Within DFT-PBEsol, a two-dimensional (2D) nanosheet of PdTaNbS6 (+4% equibiaxial in-plane strain) is found to have an electronic density of states near the Fermi level (within about 0.2 eV) of 0.126 states/eV per atom, an E_strained − E_unstrained of 32.84 meV/atom and a mean in-plane stress (σxx + σyy)/2 (negative in compression) of 3.973 N/m.
ZrSiC2 (P63mc) (-2% biaxial strain in the (0001) plane) was studied in DFT-PBEsol, where its length of lattice vector a equals 3.219 Å, its unit-cell edge length c equals 11.35 Å, its mass density equals 4.673 g/cc, its average distance from each atom to its closest neighbor equals 1.959 Å, its shortest bond length from C to its first coordination sphere equals 1.900 Å and its longest C bond length in the first coordination shell equals 2.097 Å.
Within PW91, InCu3O2 (R-3m) (under biaxial strain of +1.2% in the (0001) plane) is found to have an electronic density of states near the Fermi level (within about 0.2 eV) of 0.042 states/eV per atom, an E_strained − E_unstrained of 0.761 meV/atom and an average in-plane stress (tensile positive) of 0.610 GPa.
Within DFT-PBE, TiWO5 (I4mm) is found to have a lowest optical phonon frequency at Γ (imaginary shown as negative) of -178.7 cm-1.
Within DFT-PBEsol, ScGaAl2N4 (P3m1) is found to have a ΔHf of -1.29 eV/atom.
GeSb2S2Te2 (R3m) (under biaxial strain of +3% in the (0001) plane) was studied in rev-vdW-DF2, where its strain along the (0001) plane normal equals -3.271 %.
NiCu (P-3m1) (on the lattice of NiPt) was studied in DFT (LDA), where its magnetization M equals 0.24 μ_B/atom.
Within DFT-PBE, GaB3As4 (R3m) is found to have a ΔHf of 0.06 eV/atom.
Ge2V2Te5 (P-3m1) was studied in rVV10, where its mass density equals 6.007 g/cc, its average distance from each atom to its closest neighbor equals 2.867 Å, its length of lattice vector a equals 4.124 Å, its unit-cell edge length c equals 16.61 Å and its average distance from the V site to its 6 nearest neighbors equals 2.840 Å.
Within TPSS, ZnSiN2 (P-6m2) is found to have an electronic density of states near the Fermi level (within about 0.2 eV) of 0.383 states/eV per atom and a mean carrier speed at the Fermi energy of 3.444 10⁵ m/s.
HgGa2S4 (Ama2) (under biaxial strain of +2.4% in the (001) plane) was studied in PBE+D4, where its calculated minimum vertical band gap equals 0.694 eV. Measurements on unstrained HgGa2S4 (thiogallate, I-4) find a smallest direct gap of 2.84 eV (300 K, optical).
Within DFT-PBE, ZrNb2N3 (Immm) is found to have a mass density of 7.851 g/cc, an average distance from each atom to its closest neighbor of 2.211 Å, a length of lattice vector a of 3.144 Å, a lattice constant b of 4.470 Å, a unit-cell edge length c of 9.606 Å and an average distance from the Zr site to its 6 nearest neighbors of 2.228 Å.
Within MACE-MPA-0 (machine-learned potential), L12 NbRu3 (Pm-3m) (at 2.5 GPa) is found to have a lowest optical phonon frequency at Γ (imaginary shown as negative) of 71.82 cm-1.
wurtzite CdS (P63mc) was studied in DFT-PBE, where its mass density equals 4.632 g/cc, its average distance from each atom to its closest neighbor equals 2.561 Å, its length of lattice vector a equals 4.189 Å, its unit-cell edge length c equals 6.817 Å and its average distance from the Cd site to its 4 nearest neighbors equals 2.562 Å. In the lab, it shows a density of 4.82 g/cm³ (300 K) and a = 4.136, c = 6.714 Å.
AgAl (Pmmn) (+2.4% biaxial strain in the (010) plane, other dimensions held) was studied in EAM (force field) (remark: doubtful: it relaxed to a cell whose proportions differ from the given one's by over 8%), where its lowest optical phonon frequency at Γ (imaginary shown as negative) equals 71.36 cm-1.
Sc2Ge2Se5 (P-3m1) was studied in DFT (LDA), where its lowest optical phonon frequency at Γ (imaginary shown as negative) equals 43.62 cm-1.